Computed values

We ran PET-OMat-S (machine-learned potential) on AlRu4NbTi2 (space group R-3m) and found that its lowest optical phonon frequency at Γ (imaginary shown as negative) is 151.4 cm^-1. We ran PET-OMAD-S (machine-learned potential) on hexagonal Na3Sb (space group P63/mmc) (+0.8% biaxial strain in the (0001) plane) and found that its energy relative to the unstrained structure is 0.614 meV/atom and its mean in-plane stress σ∥ (positive = tensile) is 0.417 GPa. We ran PBEsol on HgZnSTe (space group P3m1) and found that its ΔHf is -0.35 eV per atom. When ReWTe4 (space group P-6m2) is calculated with PET-MAD-S 1.6 (machine-learned potential) (remark: doubtful: it includes the strain energy of another functional's geometry), the ΔHf is 0.08 eV per atom. We ran PBEsol on cesium silver antimony iodide (space group P4/mmm) (+1.2% biaxial strain in the (100) plane) and found that its c lattice constant is 12.22 Å, its density is 4.881 g/cm³, its mean distance to the closest neighbouring atom is 3.150 Å, its distance from iodine to the closest atom in its first coordination shell is 2.930 Å, its maximum first-shell I–neighbour separation r_max is 3.116 Å and its perpendicular strain ε⊥ along the (100) normal is -0.683 %. When a 2D form of TaZrHf2Se8 (-1% uniaxial strain in its plane, at right angles to a shortest lattice vector) is calculated with PBEsol, the D(E) averaged from about 0.2 eV below to about 0.2 eV above EF is 0.310 states/eV per atom, the energy relative to the unstrained structure is 0.842 meV/atom and the in-plane uniaxial stress (+ tensile, − compressive) is -0.710 N/m. When ZnCoSn2S4 (space group P4/mmm) is calculated with optB86b-vdW, the D(E) averaged from about 0.2 eV below to about 0.2 eV above EF is 0.550 states/eV per atom and the spin polarization P close to the Fermi level is -72.08 %. We ran PET-OMat-S (machine-learned potential) on rutile-type ruthenium dioxide and found that its cell volume per atom is 10.6 Å³ per atom. Experiment gives it a volume of 10.45 Å³/atom (diffraction). We ran r²SCAN+rVV10 on Sn3TiS8 (space group Pm) (+1.6% biaxial strain in the (001) plane, other dimensions held) (remark: doubtful: so small a gap may close between the k-points) and found that its calculated bandgap energy is 0.05 eV. We ran GFN1-xTB (tight binding) on Sn2GeSi (space group Cm) (-0.8% uniaxial strain along [100]) and found that its energy relative to the unstrained structure is 0.411 meV/atom and its uniaxial stress (+ tensile, − compressive) is -0.566 GPa. When TiSc3N4 (space group Pm-3m) is calculated with SevenNet-0 (machine-learned potential) (remark: without LO-TO splitting), the ω_max(Γ) is 439 cm^-1. When Co6MoTa (space group P4/mmm) is calculated with WC, the cell volume per atom is 11.4 Å³ per atom.